{"formula": "β-NaS", "sg": "P6_3/mmc", "case": "biaxially strained by +1% in the (0001) plane", "xc": "HSE06@PBE", "computed band gap [eV]": 2.40}
{"formula": "Y2O2Te", "sg": "I4/mmm", "case": "+2% biaxial strain in the (001) plane, other dimensions held", "xc": "GW (G0W0 from PBE)", "computed band gap [eV]": 2.05}
{"formula": "Pb4C3Ge", "sg": "P-4m2", "case": "at 4 GPa", "xc": "DFT-LDA", "computed band gap [eV]": 0.00}
{"formula": "TlAuNSb", "sg": "R3m", "case": "at 3 GPa", "xc": "DFT (PBE)", "computed band gap [eV]": 0.00}
{"formula": "Hf5ZrN6", "sg": "P2/m", "case": "biaxially strained by -1% in the (001) plane", "xc": "DFT (PBE)", "computed band gap [eV]": 0.00}
{"formula": "CaCu5-type LaCo5", "sg": "P6/mmm", "case": "biaxially strained by -1% in the (0001) plane", "xc": "DFT (PBEsol)", "computed band gap [eV]": 0.00}
{"formula": "K3AuH4O4", "sg": "Imm2", "xc": "HSE06@PBE", "computed band gap [eV]": 1.42}
{"formula": "Mg3ZnS2Se2", "sg": "I4/mmm", "xc": "HSE06@PBE", "computed band gap [eV]": 0.95}
{"formula": "Tl3AsSe2S", "sg": "Cm", "xc": "DFT (PBEsol)", "computed band gap [eV]": 0.84}
{"formula": "Hf3SiO8", "sg": "C2/m", "xc": "DFT (PBEsol)", "computed band gap [eV]": 2.63}
{"formula": "YLuAl2O6", "sg": "P-3m1", "case": "biaxially strained by -2.4% in the (0001) plane", "xc": "DFT (r2SCAN)", "computed band gap [eV]": 4.66}
{"formula": "bütschliite K2CaC2O6", "xc": "hybrid DFT (HSE06)", "computed band gap [eV]": 6.29}
{"formula": "ZnSnO2", "sg": "P4mm", "xc": "PBE+D3(BJ)", "computed band gap [eV]": 1.46}
{"formula": "KSnAs", "sg": "P63/mmc", "lab value": "KSnAs (P63mc): optical gap = 0.65 eV (from a Tauc plot for an indirect gap, at an unstated temperature, by diffuse reflectance)", "xc": "HSEsol", "computed band gap [eV]": 0.00}
{"formula": "Bi2Te2S", "sg": "R3m", "lab value": "Bi2Te2S (R-3m): band gap = 0.22 eV (polycrystal, from the Seebeck coefficient against temperature)", "xc": "HSE06@PBE", "computed band gap [eV]": 0.97}
{"formula": "rock-salt ScS", "sg": "Fm-3m", "case": "+1.5% biaxial strain in the (110) plane, other dimensions held", "lab value": "unstrained ScS (Fm-3m): band gap = 0 eV (a metal, no gap)", "xc": "BLYP", "computed band gap [eV]": 0.00}
{"formula": "tetragonal HfO2", "lab value": "HfO2 (phase not stated): band gap = 5.8 eV (approximate)", "xc": "hybrid DFT (HSE06)", "computed band gap [eV]": 6.31}
{"formula": "ScBiMn2O6", "sg": "R3", "xc": "PBE0", "remark": "doubtful: the step to a band edge, which was taken from another method's bands, may not hold here", "computed band gap [eV]": 1.23}
{"formula": "Li4SnCO6", "sg": "C2", "case": "at 16 GPa", "xc": "PBE0@PBE", "computed band gap [eV]": 6.53}
{"formula": "CsPb2I5", "sg": "I4/mcm", "xc": "HSE06@PBE", "computed band gap [eV]": 2.63}
{"formula": "AlN", "sg": "F-43m", "lab value": "band gap = 5.4 eV (zincblende, indirect)", "xc": "B3PW91", "computed band gap [eV]": 4.96}
{"formula": "InGa2N3", "sg": "Imm2", "xc": "mBJ", "computed band gap [eV]": 1.78}
{"formula": "Sr2BiNbO6", "sg": "Pmm2", "xc": "AM05", "computed band gap [eV]": 1.34}
{"formula": "SrVBi2", "sg": "I4/mmm", "case": "under biaxial strain of -1.5% in the (001) plane, other dimensions fixed", "xc": "DFT (PBEsol)", "computed band gap [eV]": 0.00}
{"formula": "CrTi3ZrN5", "sg": "I4mm", "xc": "DFT-LDA", "computed band gap [eV]": 0.00}
{"formula": "scheelite-type NaO4I", "sg": "I41/a", "xc": "GW (G0W0 from PBE)", "computed band gap [eV]": 4.32}
{"formula": "MgZn2S2Se", "sg": "P3m1", "case": "under biaxial strain of +3% in the (0001) plane, other dimensions fixed", "xc": "GW (G0W0 from PBEsol)", "computed band gap [eV]": 2.35}
{"formula": "Cs2MnS2", "sg": "Ibam", "case": "+1.5% [001] uniaxial strain, lateral dimensions fixed", "xc": "DFT (PBEsol)", "computed band gap [eV]": 0.99}
{"formula": "AgAlSeTe", "sg": "Cc", "case": "biaxially strained by -1.2% in the (001) plane", "xc": "HSE06@PBE", "computed band gap [eV]": 1.94}
{"formula": "MnFePd3Ni3", "sg": "P-4m2", "case": "+1% [110] uniaxial strain, lateral dimensions fixed", "xc": "DFT-LDA", "computed band gap [eV]": 0.00}
{"formula": "ordered Si2.5Ge0.5N4", "sg": "Pm", "case": "under uniaxial strain of +1.2% in the [010] direction", "xc": "HSE06@PBE", "computed band gap [eV]": 5.38}
{"formula": "ordered PbHf0.5Zr0.5O3", "sg": "P4/mmm", "case": "at 5 GPa", "xc": "HSE06@PBE", "computed band gap [eV]": 3.52}